When bulk Ag2SO4 (orthorhombic, Fddd) is measured, the band gap is 3.86 eV (powder, 300 K, UV-vis-NIR diffuse reflectance). Calculations on orthorhombic Ag2SO4(001) surface (slab thickness = 6.1 Å) with LDA yield a calculated energy band gap of 1.7 eV.

Calculations on In4SbAs3 in P-43m with PBE0 yield a calculated energy band gap of 0.0 eV.

With PBE, we obtain for the (11-20) surface of CuPt-ordered GaAlAs2 in R3m (8.1 Å film) a calculated energy band gap of 1.1 eV.

Calculations on the (010) surface of La4S5O in Cm (6.4 Å film) with PBE yield a calculated energy band gap of 2.1 eV.

With HSEsol, we obtain for Al2InP2As(11-20) surface in P3m1 (slab thickness = 8.0 Å) a calculated energy band gap of 1.9 eV.

When bulk Al2O3 (phase not stated) is measured, the band gap is 8.8 eV (direct). With PBE0@PBE, we obtain for Al2O3(11-20) surface in R3m (slab thickness = 10.6 Å) a calculated energy band gap of 5.9 eV.

Calculations on TaAlO4(110) surface in I41md (slab thickness = 6.9 Å) with HSE06@PBE yield a calculated energy band gap of 5.4 eV.

With LDA, we obtain for CoMnLi2As2(001) surface in P-4m2 (slab thickness = 18.7 Å) (remark: doubtful) a calculated energy band gap of 0.0 eV.

With PBEsol, we obtain for defect stannite Ga2ZnS4(101) surface (slab thickness = 4.6 Å) a calculated energy band gap of 2.1 eV.

With revPBE, we obtain for Ca2AsCl in P3m1 a calculated energy band gap of 1.9 eV.

With HSEsol, we obtain for GaAlTeSe in Pm a calculated energy band gap of 1.2 eV.

Calculations on a two-dimensional structure of ScSbSe2Te in R3m (N = 2 layers) with HSE06 (remark: doubtful: the step to a band edge, which was taken from another method's bands, may not hold here) yield a calculated energy band gap of 0.0 eV.

As measured, NbOI2 (C2) has an optical gap of 1.74 eV (nanostructure, 100 nm, optical absorption). Calculations on NbOI2 in C2 with HSE06@PBE yield a calculated energy band gap of 1.6 eV.

When bulk Ge2SSe (alloy, Pnma) is measured, the band gap is 1.38 eV (polarised absorption and photoreflectance). With HSE06@PBE, we obtain for a two-dimensional structure of Ge2SSe in P21/m (N = 2 layers) a calculated energy band gap of 1.8 eV.

With PBE, we obtain for the (100) surface of Sr2TiSnO6 in I4/m (11.2 Å film) a calculated energy band gap of 2.6 eV.

With HSE06@PBE, we obtain for a two-dimensional structure of ZnGeBr6 in R3 (N = 2 layers) a calculated energy band gap of 2.4 eV.

As measured, GeS (Pnma) has a band gap of 1.7 eV (approximate value). Calculations on orthorhombic GeS with rev-vdW-DF2 yield a calculated energy band gap of 1.1 eV.

Calculations on TiSiO4 in I41md with PBE0 yield a calculated energy band gap of 4.1 eV.

Calculations on a (110) film of TiFe (about 8 Å thick, with Ru for the outermost Fe) with PBEsol yield a calculated energy band gap of 0.0 eV.

Calculations on Pb2ZrTiO6 in P4mm with HSE03 yield a calculated energy band gap of 3.5 eV.

With HSE06@PBE, we obtain for Ca2SrF6(100) surface in I4/mmm (slab thickness = 5.9 Å) a calculated energy band gap of 7.3 eV.

Experiment gives bulk Se0.5Te0.5 (alloy, P3121) an optical gap of 0.75 eV (approximate, nominal composition, optical absorption). With PBEsol, we obtain for TeSe(001) surface in P4/mmm (slab thickness = 9.4 Å) a calculated energy band gap of 0.0 eV.

With PBEsol, we obtain for ZrHfN2(100) surface in Pmmn (slab thickness = 4.7 Å) a calculated energy band gap of 0.0 eV.

With PBEsol, we obtain for hexagonal-diamond Ge(11-20) surface in P63/mmc (film thickness: 10.0 Å, termination: H) a calculated energy band gap of 1.1 eV.

Calculations on thortveitite-type Mg2As2O7(110) surface (slab thickness = 10.3 Å) with HSE06@PBE (remark: doubtful: the cells may differ in a second way, such as a distortion that only some of them made, so their differences needn't come from the stated change) yield a calculated energy band gap of 5.1 eV.

With r²SCAN, we obtain for PtTiSe3Te in Cm a calculated energy band gap of 0.0 eV.

When Cs2PtI6 (Fm-3m) is measured, the optical gap is 1.3 eV (powder, UV-vis-NIR with integrating sphere). With HSE06@PBE, we obtain for Cs2PtI6 in Fm-3m a calculated energy band gap of 1.3 eV.

Calculations on Ni2CuIn in P-6m2 with r²SCAN yield a calculated energy band gap of 0.0 eV.

Calculations on SnZnN2(11-20) surface in R3m (slab thickness = 6.8 Å) with PBEsol yield a calculated energy band gap of 0.3 eV.

Experimentally, bulk CaO (rock-salt, Fm-3m) has a band gap of 7.09 eV. Calculations on the (001) surface of rock-salt CaO in Fm-3m (14.5 Å film) with PBE yield a calculated energy band gap of 2.9 eV.

Calculations on Ga2AlB3N3As3 in P-62m with GW (G₀W₀@PBE) yield a calculated energy band gap of 0.7 eV.

Calculations on LiNa3O2 in Pn-3m with mBJ yield a calculated energy band gap of 5.3 eV.